Calculated properties

- Ga1 La1 Sn1 Y1 (Amm2): SCAN D(E) averaged from about 0.2 eV below to about 0.2 eV above EF 0.768 states/eV per atom, Fermi-surface average of vF 2.932 10⁵ m/s
- 1T-PdS₂ (P3̄m1): rVV10 D(E) averaged from about 0.2 eV below to about 0.2 eV above EF 0.335 states/eV per atom, Fermi-surface average of vF 3.942 10⁵ m/s
- L12 CrPd3 (Pm-3m): PBEsol (remark: not the ground state) D(E) averaged from about 0.2 eV below to about 0.2 eV above EF 1.314 states/eV per atom, Fermi-surface average of vF 2.595 10⁵ m/s, spin polarization near the Fermi level 58.09 %, maximum site-projected spin moment 2.694 μB
- Cr3 Ta4 (I4/mmm), on the lattice of Ta4Mo3: LDA D(E) averaged from about 0.2 eV below to about 0.2 eV above EF 1.315 states/eV per atom
- rhombohedral LaFeO3 (R-3c), -2.4% biaxial strain in the (0001) plane: PBEsol+SOC D(E) averaged from about 0.2 eV below to about 0.2 eV above EF 0.608 states/eV per atom, maximum site-projected spin moment 2.862 μB, max. abs. orbital moment on a single atom 0.068 μB [experiment: unstrained LaFeO3 (orthorhombic perovskite, Pnma): ordered moment = 3.9 μB (for Fe)]
- Ca1 Ru1 Y2 (P4/mmm): optB88-vdW D(E) averaged from about 0.2 eV below to about 0.2 eV above EF 0.735 states/eV per atom
- 1T-MnSe2 (P-3m1), +0.75% biaxial strain in the (0001) plane: r2SCAN+rVV10 D(E) averaged from about 0.2 eV below to about 0.2 eV above EF 0.271 states/eV per atom, Fermi-surface average of vF 4.548 10⁵ m/s, spin polarization near the Fermi level 78.83 %, maximum site-projected spin moment 3.462 μB, E_strained − E_unstrained 0.785 meV/atom, direction-averaged in-plane stress σip (positive for tension) 0.788 GPa [experiment: unstrained MnSe2 (cubic, Pa-3): ordered moment = 5 μB (for Mn, 4.2 K)]
- C3 W4 (R3m): PBEsol D(E) averaged from about 0.2 eV below to about 0.2 eV above EF 0.470 states/eV per atom, modulus of rigidity (Hill average) 122.2 GPa, polycrystalline Young's modulus (Hill) 330.2 GPa, second-order elastic constant C11 536.9 GPa, second-order elastic constant C12 247.8 GPa, second-order elastic constant C13 306.6 GPa
- Ag1 Au2 In1 (I4/mmm): r2SCAN D(E) averaged from about 0.2 eV below to about 0.2 eV above EF 0.276 states/eV per atom, Fermi-surface average of vF 13.77 10⁵ m/s
- IrRh (Pmmn): r2SCAN+rVV10 D(E) averaged from about 0.2 eV below to about 0.2 eV above EF 1.038 states/eV per atom, ħω_p (directional average) 8.929 eV, ρ × λ (directional average) 4.294 10⁻¹⁶ Ω m²
- La1 Pd1 Sn1 (P6̄m2): PBEsol D(E) averaged from about 0.2 eV below to about 0.2 eV above EF 0.472 states/eV per atom, Fermi-surface average of vF 4.544 10⁵ m/s, modulus of rigidity (Hill average) 27.01 GPa, polycrystalline Young's modulus (Hill) 72.92 GPa, second-order elastic constant C11 146.3 GPa, second-order elastic constant C12 104.4 GPa
- Fe2 Mn1 Si1 (Fm3̄m), -1.5% uniaxial strain along [001]: r2SCAN+SOC D(E) averaged from about 0.2 eV below to about 0.2 eV above EF 0.736 states/eV per atom, maximum site-projected spin moment 2.793 μB, max. abs. orbital moment on a single atom 0.018 μB
- ZnInF6 (R-3), +3.6% shear strain between [0001] and [1-100]: r2SCAN+D3(BJ) D(E) averaged from about 0.2 eV below to about 0.2 eV above EF 0.934 states/eV per atom, E_strained − E_unstrained 2.173 meV/atom, shear stress 1.478 GPa
- Fe2 Ga1 (I4/mcm): SOGGA D(E) averaged from about 0.2 eV below to about 0.2 eV above EF 0.694 states/eV per atom, spin polarization near the Fermi level -45.66 %, maximum site-projected spin moment 2.344 μB
- Co1 Ni4 Pd1 (P3m1), +2.4% uniaxial strain along [11-20], other dimensions held: SCAN+rVV10 D(E) averaged from about 0.2 eV below to about 0.2 eV above EF 0.919 states/eV per atom, spin polarization near the Fermi level -65.63 %, maximum site-projected spin moment 2.011 μB
- Ni1 Sn1 Zr4 (I422), on the lattice of Zr4NiGe: WC D(E) averaged from about 0.2 eV below to about 0.2 eV above EF 1.124 states/eV per atom